First-principles data

Nb2NS2 in P-3m1 by DFT-LDA -> mean atomic volume 15 Å3/atom
ScAuGeTe3 in Cm, No. 8, non-spin-polarized by r2SCAN+rVV10 -> mean atomic volume 28 Å3/atom
calcium magnesium silicide in F-43m, No. 216 by r2SCAN meta-GGA -> mean atomic volume 25 Å3/atom; vs experimental value: CaMgSi (Pnma): volume 22.93 Å³/atom (296 K, diffraction)
CdSc2S4 in Fd-3m by r2SCAN meta-GGA -> mean atomic volume 22 Å3/atom
GaY in Cmcm, No. 63 by DFT (PBE) -> mean atomic volume 24 Å3/atom; vs experimental value: volume 23.79 Å³/atom (diffraction)
RbO2H in Cmc21, No. 36 by r2SCAN+rVV10 -> mean atomic volume 15 Å3/atom
Sr2AgAuGe2 in P-6m2 by DFT (PBE) -> mean atomic volume 26 Å3/atom
tungstic oxide in P4/nmm, No. 129 by r2SCAN+rVV10 -> mean atomic volume 14 Å3/atom; vs experimental value: volume 13.83 Å³/atom (diffraction)
Ti2AlSi3 in Amm2 by r2SCAN meta-GGA -> mean atomic volume 15 Å3/atom
KSbTe in Cmme by r2SCAN+rVV10 -> mean atomic volume 37 Å3/atom
LiLuC2N4 in C2/m, No. 12 by r2SCAN meta-GGA -> mean atomic volume 12 Å3/atom
Ga2Cd3Sr in P6/mmm, No. 191 by r2SCAN meta-GGA -> mean atomic volume 24 Å3/atom
In2ZnLu in P4/mmm, No. 123 by DFT (PBEsol) -> mean atomic volume 21 Å3/atom
Ca3IrPt2Cd3 in P-62m by r2SCAN meta-GGA -> mean atomic volume 22 Å3/atom
ScCo2B2C in I4/mmm by r2SCAN meta-GGA -> mean atomic volume 10 Å3/atom
NbTaSe2Cl2 in Pmn21, No. 31 by optB86b-vdW -> mean atomic volume 21 Å3/atom
Be3Li2Ge in R-3m, No. 166 by r2SCAN meta-GGA -> mean atomic volume 12 Å3/atom
ZrScN2 in P4/mmm, No. 123 by r2SCAN meta-GGA -> mean atomic volume 12 Å3/atom
Heusler SnNi2Lu by r2SCAN meta-GGA -> mean atomic volume 16 Å3/atom; vs experimental value: volume 15.97 Å³/atom (diffraction)
Li3B7O12 in P-1, No. 2 by r2SCAN meta-GGA -> mean atomic volume 9 Å3/atom; vs experimental value: volume 9.35 Å³/atom (diffraction)
Zr5Sb3As in P63/mcm, No. 193 by r2SCAN meta-GGA -> mean atomic volume 21 Å3/atom
lithium metatitanate in C2/c, No. 15 by r2SCAN+U -> mean atomic volume 9 Å3/atom
RbSbClF5 in Cmcm, No. 63 by r2SCAN meta-GGA -> mean atomic volume 20 Å3/atom
KCd4As3 in P4/mmm by r2SCAN meta-GGA -> mean atomic volume 27 Å3/atom; vs experimental value: KCd4As3 (R-3m): volume 25.91 Å³/atom (200 K, diffraction)